Within rVV10, GeY3SbS7 in #156 is found to have a cell volume per atom of 25 Å^3/atom.
LiCuH2 in P4/mmm was studied in MACE-MPA-0 (machine-learned potential), where its cell volume per atom equals 7 Å^3/atom.
Ba3Hf2SnO9 in #123 (at a pressure of 4 GPa) was studied in PBE, where its cell volume per atom equals 14 Å^3/atom.
Within PBE, Co4Mn3Ge6 in #35 is found to have a cell volume per atom of 13 Å^3/atom.
Within r2SCAN+D3(BJ), In4Al3GaS12 in R3 is found to have a cell volume per atom of 19 Å^3/atom.
Within PBE+D3(BJ), InB5N6 in #187 is found to have a cell volume per atom of 11 Å^3/atom.
Within PBE, anti-Ruddlesden-Popper Sr4Sb2O is found to have a cell volume per atom of 31 Å^3/atom.
Zn3Hg3Se2Te4 in #156 was studied in PBEsol, where its cell volume per atom equals 29 Å^3/atom.
3R-MoSe2 (biaxial ε_∥ = -1.5%, (0001) plane) was studied in GFN1-xTB (tight binding) (remark: doubtful: it relaxed to a cell whose proportions differ from the given one's by over 8%), where its cell volume per atom equals 20 Å^3/atom.
Measurements on Ca2RuO4 (Pbca) find a volume of 12.69 Å³/atom (diffraction). Ca2RuO4 in I4/mmm was studied in SevenNet-l3i5 (machine-learned potential), where its cell volume per atom equals 13 Å^3/atom.
Within PBEsol, ScGa2AlO6 in R3 is found to have a cell volume per atom of 10 Å^3/atom.
Within SCAN, LaSnAlTiO6 in F-43m (+1% uniaxial strain along [111]) (remark: doubtful: the cell isn't fully relaxed) is found to have a cell volume per atom of 11 Å^3/atom.